First-principles data

| crystal | space group | case | method | computed direct gap E$_g$,dir [eV] | lab value |
|---|---|---|---|---|---|
| In2GaAlP4 | Cm | -2% biaxial strain in the (001) plane | DFT (PBEsol) | 1.169 | - |
| GaInN$_2$ | P3m1, no. 156 | +1.5% uniaxial strain along [1-100] | HSE06@PBE | 1.289 | In0.5Ga0.5N (alloy, wurtzite, P63mc): band gap = 1.75 eV (film, 295 K, optical absorption) |
| SnHfO$_4$ | I4$_1$/a, no. 88 | - | DFT (PBE) | 3.249 | - |
| cubic TaBiBa$_2$O$_6$ | - | -1.5% uniaxial strain along [001] | LAK | 3.272 | TaBiBa2O6 (R-3): band gap = 3.2 eV (film, 40 nm, optical absorption) |